Q: What does HSE06 give for HgRb$_{2}$F$_{5}$ (P4/mmm)?
A: The volume per atom is 22 Å3/atom.

Q: What does r2SCAN+D3(BJ) give for Ga4Te3Se (Pm) (+4.5% shear strain between [100] and [010]) (remark: without LO-TO splitting)?
A: The highest optical phonon frequency at Γ is 291 cm⁻¹.

Task: estimate the HSEsol result for NaRbKSb (F-43m).
Answer: effective mass of electrons 0.10 m₀

Q: What does PET-OMat-S (machine-learned potential) give for InTlThF$_{6}$ (P-6) (biaxially strained by +1.5% in the (0001) plane)?
A: The volume per atom is 18 Å3/atom.

Task: estimate the PET-OMat-S (machine-learned potential) result for Cs2PuCl6 (P-3m1) (+2.4% biaxial strain in the (11-20) plane).
Answer: strain energy 1.980 meV/atom and avg. in-plane stress (+ = tension) 0.359 GPa

Q: What does PET-OMat-S (machine-learned potential) give for Sb2Al3P5 (I-4m2) (at 3 GPa)?
A: The volume per atom is 23 Å3/atom.

Q: What does r²SCAN give for Cr2Mn3Al (P4/mmm) (at 10 GPa)?
A: The volume per atom is 11 Å3/atom.

Task: estimate the LDA result for ordered SiTe$_{1.5}$S$_{0.5}$ (C2).
Answer: mixing enthalpy with respect to I-42d SiS$_{2}$ and I-42d SiTe$_{2}$ 21.91 meV/atom

Q: What does HSE06 give for Ta$_{2}$Mg$_{2}$O$_{7}$ (C2/m)?
A: The softest optical mode frequency at q = 0 (negative if unstable) is 34.50 cm⁻¹.

Task: estimate the SCAN+rVV10 result for Na2ZnSiS2Se2 (Fmm2) (+1.2% biaxial strain in the (010) plane).
Answer: calculated min. direct gap 1.970 eV

Q: What does LDA give for SnBi4S7 (P-3m1) (+2.4% uniaxial strain along [11-20], other dimensions held)?
A: The strain energy is 4.509 meV/atom and the axial stress under uniaxial loading (tensile positive) is 2.443 GPa.

Task: estimate the LAK result for PbCdSeTe (P3m1).
Answer: harmonic mean of the directional hole effective masses 0.669 m₀

Task: estimate the GGA-PBEsol result for RhLaSi (P4/nmm).
Answer: single-crystal elastic constant C33 60.52 GPa, single-crystal elastic constant C44 25.25 GPa, Poisson's ratio (Hill) 0.265, polycrystalline P-wave velocity 4.017 km/s, shear sound speed (polycrystalline) 2.272 km/s and Debye temperature derived from elastic moduli 275.4 K

Q: What does LDA (VWN) give for CsLaIn2I6 (R3, no. 146) ((0001) biaxial strain, ε = +0.8%)?
A: The calculated electronic band gap is 2.1 eV.

Task: estimate the r²SCAN result for ordered Mg$_{0.25}$Zn$_{0.75}$Se (P-43m) (in the MgZn$_{3}$S$_{4}$ lattice) (remark: without LO-TO splitting).
Answer: highest optical phonon frequency at Γ 375 cm⁻¹

Q: What does PET-OMat-S (machine-learned potential) give for Bi$_{2}$CaO$_{6}$ (P-31m)?
A: The volume per atom is 15 Å3/atom.

Q: What does PET-OMAD-S (machine-learned potential) give for SnHgCuAgSe$_{4}$ (I-4) (remark: without LO-TO splitting)?
A: The highest optical phonon frequency at Γ is 217 cm⁻¹.

Q: What does r²SCAN give for Sr2OBr2 (Ibam)?
A: The static relative permittivity is 10.

Q: What does GGA-PBEsol give for Al$_{3}$Ag$_{4}$ (Immm) (+2% (001) biaxial strain, out-of-plane dimension fixed) (remark: without LO-TO splitting)?
A: The highest optical phonon frequency at Γ is 274 cm⁻¹.

Task: estimate the PET-OMat-S (machine-learned potential) result for Sn$_{2}$Ir (I4/mcm).
Answer: volume per atom 20 Å3/atom
Experiment gives Sn2Ir (Fm-3m) a volume of 21.22 Å³/atom (diffraction).

Task: estimate the r2SCAN+D3(BJ)-ATM result for In$_{2}$AgNaS$_{2}$Te$_{2}$ (C2).
Answer: volume per atom 29 Å3/atom

Q: What does GGA-PBEsol give for Na4LiI5 (Immm)?
A: The volume per atom is 31 Å3/atom.

Task: estimate the SCAN+rVV10 result for silicon dioxide (I-42d) (uniaxially strained by +3% along [110]).
Answer: strain energy 1.781 meV/atom and axial stress under uniaxial loading (tensile positive) 1.513 GPa

Q: What does r²SCAN give for InAgGeSe$_{4}$ (I-4)?
A: The static relative permittivity is 11.